First-principles data

GGA-PBEsol predicts that Ge2SiN4 [No. 6] (+2% biaxial strain in the (001) plane) has a calculated band gap E_g of 2.6 eV.
PBE0 predicts that LaScAl2O6 [No. 164] (-0.5% biaxial strain in the (10-10) plane) has a calculated band gap E_g of 5.9 eV.
HSEsol gives cubic BaFeO3 a calculated band gap E_g of 0.0 eV.
PBE0 predicts that Pb2HfSnO6 [No. 123] has a calculated band gap E_g of 4.3 eV.
GGA-PBEsol gives BaSrTi2O6 [No. 123] (-1.2% uniaxial strain along [100]) a calculated band gap E_g of 1.8 eV. When Ba0.5Sr0.5TiO3 (alloy, Pm-3m) is measured, the optical gap is 3.2 eV (film, spin-coated at 8000 rpm on Si(100), annealed 850 C, reflectance Tauc plot).
HSE06@PBE predicts that SnGa2O4 [No. 40] has a calculated band gap E_g of 4.1 eV.
r²SCAN gives Sr2ZrHfO6 [Fm-3m] a calculated band gap E_g of 4.1 eV.
GGA-PBEsol predicts that Zr2VW3 [No. 65] (on the lattice of Ta2VW3) has a calculated band gap E_g of 0.0 eV.
GGA-PBE gives beta-Sn3N4 [No. 176] a calculated band gap E_g of 0.2 eV. Experiment gives Sn3N4 (γ, spinel, Fd-3m) a band gap of 1.55 eV.
HSE06@PBE gives CsLi3S2 [No. 164] (-2% biaxial strain in the (0001) plane) a calculated band gap E_g of 3.6 eV.
HSE06@PBE predicts that matlockite (PbFCl) (-4.5% uniaxial strain along [001], other dimensions held) has a calculated band gap E_g of 4.5 eV. In experiments on unstrained PbFCl (P4/nmm), the band gap is 5.2 eV (single crystal, reflection spectroscopy).
PBEsol0 gives In6Te7 [No. 11] (at 2 GPa) a calculated band gap E_g of 0.0 eV.